First-principles data

Crystal	Space group	System	Theory	Theoretical energy band gap [eV]	lab value
CrB-type BW	-	+1.6% uniaxial strain along [010], other dimensions held	HISS+SOC	0.00	unstrained BW (Cmcm): band gap = 0 eV (a metal, no gap)
Cu4Sn2BiSb	F222	-	r2SCAN	0.00	-
HfFe4Al8	I4/mmm	-	r2SCAN	0.00	-
Al4CoCu2	R-3m	-	HISS	0.00	-
Al5GaIr6	Cmmm	on the lattice of Co6GaAl5	HSE06	0.00	-
CrMo8	I4/mmm	-	HSE12s	0.00	-
Ni3Te4	R-3m	at 20 GPa	HSE06	0.00	-
B11 CuTi	-	+0.75% shear strain between [001] and [100]	HSE06	0.00	-
ordered KBr0.5I0.5	P4/mmm	-	r2SCAN0	6.17	-
CdSn3S3Te	R3m	-	PBEsol	0.64	-
AlTa	Pm-3m	-	optB88-vdW	0.00	AlTa (phase not stated): band gap = 0 eV (metallic, no gap)
CoFeMn2N4	I-4	-	HSE06	0.00	-